Q: What does r²SCAN give for Fe7LiN2 (I4/mmm)?
A: The formation energy from the elements is -0.1 eV/atom.

Task: estimate the r2SCAN+rVV10 result for K2Cu4S3 (P63/mcm).
Answer: formation energy from the elements -0.5 eV/atom

Q: What does HISS give for sulvanite-type NbCu3Se4?
A: The calculated bandgap energy Eg from HISS is 2.41 eV and the offset of the lowest direct gap above the band gap calculated with HISS is 0.57 eV.
Measurements on it find a band gap of 2.14 eV (powder, optical absorption).

Q: What does r²SCAN give for PbPtLi2 (Fm-3m)?
A: The formation energy from the elements is -0.4 eV/atom.

Task: estimate the HSE result for Sr2Bi2Sn3I10 (R-3m).
Answer: calculated minimum vertical gap between the valence and conduction bands 0.45 eV

Task: estimate the r2SCAN+rVV10 result for TiLi2GeO5 (P4/nmm).
Answer: G 58 GPa and Young's modulus E 147 GPa

Task: estimate the r²SCAN result for Mn4Na3Sb4 (I4mm).
Answer: formation energy from the elements -0.4 eV/atom

Task: estimate the r2SCAN+rVV10 result for Fe2VF6 (P42/mnm).
Answer: net magnetic moment μ 0.0 μB per atom

Task: estimate the r2SCAN+rVV10 result for Pb2OI2 (C2/m).
Answer: mass density 7.40 g/cm³, energy above the convex hull of competing phases 2 meV/atom and cohesive energy 3.38 eV/atom

Task: estimate the r2SCAN+U result for K3W2Cl9 (R3).
Answer: maximum local magnetic moment 1.86 μB and magnetization 0.18 T

Q: What does r2SCAN+U give for BeMnAlO4 (Pnma)?
A: The G is 109 GPa and the Young's modulus E is 279 GPa.

Q: What does r²SCAN give for InLiSe2 (Pmc21) (spin-restricted)?
A: The mass density is 4.41 g/cm³ and the cohesive energy is 3.31 eV/atom.
When InLiSe2 (orthorhombic, Pna21) is measured, the density is 4.47 g/cm³.

Task: estimate the r²SCAN result for GaV5B2 (I4/mcm).
Answer: formation energy from the elements -0.6 eV/atom

Task: estimate the r²SCAN result for YbOBr (P4/nmm).
Answer: formation energy from the elements -2.8 eV/atom

Q: What does r2SCAN+rVV10 give for EuCaP2 (P-62m)?
A: The mass density is 4.26 g/cm³, the energy above the convex hull of competing phases is 27 meV/atom, the cohesive energy is 4.22 eV/atom and the density of states at the Fermi energy is 0.31 per eV per atom.

Task: estimate the r²SCAN result for MnSrPF (P4/nmm).
Answer: maximum local magnetic moment 3.74 μB, magnetization 0.00 T and magnetic energy difference ΔE = E_other − EFM (lowest-energy other order) -559 meV per magnetic atom

Task: estimate the r²SCAN result for Au7Pt2Na11 (Cm).
Answer: formation energy from the elements -0.3 eV/atom

Q: What does PBEsol+DMFT at 600 K with a fixed double counting, paramagnetic give for C15 HfCo2 (Fd-3m) (double counting: fixed, kelvin: 600)?
A: The DMFT-calculated electronic gap of the paramagnet is 0.0 eV, the correlation-induced mass enhancement calculated with DMFT is 1.4, the Sommerfeld coefficient γ per formula unit from DMFT is 16.2 mJ/(mol K²), the largest long-time local moment (z component, paramagnetic DMFT) is 0.3 μB and the largest equal-time local moment along one axis in DMFT is 1.49 μB.

Q: What does r²SCAN give for CoMg2H6 (Fm-3m)?
A: The maximum local magnetic moment is 0.41 μB, the magnetization is 0.11 T, the magnitude of the spin polarization at the Fermi level is 11 % and the magnetic energy difference ΔE = E_other − EFM (lowest-energy other order) is 2 meV per magnetic atom.

Q: What does r2SCAN+rVV10 give for TcReF8 (P4/mmm)?
A: The mass density is 6.06 g/cm³ and the cohesive energy is 4.43 eV/atom.

Q: What does r2SCAN+rVV10 give for Rb2MgCl2F2 (I4/mmm)?
A: The mass density is 3.46 g/cm³, the energy above the convex hull of competing phases is 113 meV/atom and the cohesive energy is 3.98 eV/atom.

Task: estimate the r²SCAN result for NiTmCaGe3 (Cmmm).
Answer: formation energy from the elements -0.7 eV/atom

Task: estimate the r2SCAN+rVV10 result for HfCCl8 (P-1).
Answer: net magnetic moment μ 0.0 μB per atom

Task: estimate the the learned potential PET-MAD, at its own relaxed structure and not DFT's result for ThPdN2 (I4/mmm).
Answer: volume after relaxation with a machine learning potential 16.07 Å^3/atom, MLIP formation energy (MLIP-relaxed structures) -0.801 eV/atom and formation energy with respect to competing phases, with relaxations and energies from the same ML interatomic potential 299 meV/atom

Task: estimate the the learned potential PET-MAD, at its own relaxed structure and not DFT's result for LiTi3O2N2 (C2/m).
Answer: volume from machine-learning force field relaxation without DFT refinement 9.16 Å^3/atom, formation energy after relaxation with a machine-learned potential only -2.421 eV/atom and energy above hull after MLIP-only relaxation 7 meV/atom

Task: estimate the r²SCAN result for MnNa2I4 (I-42m).
Answer: formation energy from the elements -1.1 eV/atom

Q: What does GW (G0W0 from r2SCAN) give for BPO4 (P2/c)?
A: The calculated E_gap is 11.0 eV.

Task: estimate the r2SCANh result for Ruddlesden-Popper SrLa2Al2O7 (I4/mmm).
Answer: cell volume per atom 12 Å^3/atom

Task: estimate the HSE result for FeKF4 (Cmcm).
Answer: cell volume per atom 16 Å^3/atom
Experimentally, FeKF4 (Pmn21) has a volume of 15.11 Å³/atom (diffraction).

Q: What does GGA-PBE give for Ru2NdGe2 (I4/mmm) (remark: 4f levels left out)?
A: The calculated E_gap is 0.0 eV.

Task: estimate the PET-MAD corrected by r2SCAN result for NbLaO4 (I41/amd) (temperature: 1200).
Answer: max(αa, αb, αc) − min(αa, αb, αc) for 300–1200 K (MD, DFT-corrected potential) 13.1 ppm/°C and magnitude of the mean CLTE, 300 K to 1200 K 4.2 ppm/°C

Q: What does r²SCAN give for CaMg3Cd2P4 (P-3m1)?
A: The net magnetic moment μ is 0.0 μB per atom.